CaSO4·2H2O gypsum: theory against experiment

### Volume
| source | value | notes |
|---|---|---|
| measured | 10.32 Å³/atom | 320 K, diffraction |
| measured | 10.18 Å³/atom | 4 K, diffraction |
| r2SCAN+D3 | 9.99 Å³/atom | calculated |
| the RPA on the volume (on r2SCAN's orbitals) | 10.19 Å³/atom | calculated |
| r2SCAN | 10.16 Å³/atom | calculated |
| the RPA on the volume (on PBEsol's orbitals) | 10.29 Å³/atom | calculated |
| r2SCAN+rVV10 | 9.96 Å³/atom | calculated |

### Formation energy
| source | value | notes |
|---|---|---|
| measured | -2023 kJ/mol for CaSO4(H2O)2, or -1.747 eV/atom | formation enthalpy, monoclinic |
| r2SCAN | -1.715 eV/atom | calculated |
| r2SCAN+rVV10 | -1.755 eV/atom | calculated |
| r2SCAN+D3 | -1.746 eV/atom | calculated |

### Bulk modulus
| source | value | notes |
|---|---|---|
| measured | 42 GPa | 295 K, Voigt-Reuss-Hill average of measured elastic constants |
| r2SCAN+rVV10 | 51 GPa | calculated |